Calculated properties

compound & symmetry & method & result & observed \\
\hline
NdTh2Pd2Si4 & C2/m & r2SCAN & ΔH$_{f}$ -0.97 eV per atom & - \\
ScHBr$_{2}$(0001) & No. 194 & band alignment (HSE06, as a correction to r2SCAN+rVV10) & HSE06 driving force for photocatalytic H₂ evolution at pH 7 0.93 eV; band-edge overpotential for oxygen evolution χ(O₂) at pH 7 (HSE06) 1.36 eV; lower of the HER and OER driving forces at pH 7 for the most stable facet (HSE06) 0.93 eV & - \\
LuTa$_{3}$O$_{9}$ & No. 11 & r2SCAN, of the electrons alone, at long wavelengths & optical index n 2.216; linear birefringence 0.099 & - \\
β-GeTe & - & r2SCAN & ΔH$_{f}$ 0.00 eV per atom & GeTe (R3m): formation enthalpy -49.6 kJ/mol (at 298 K) \\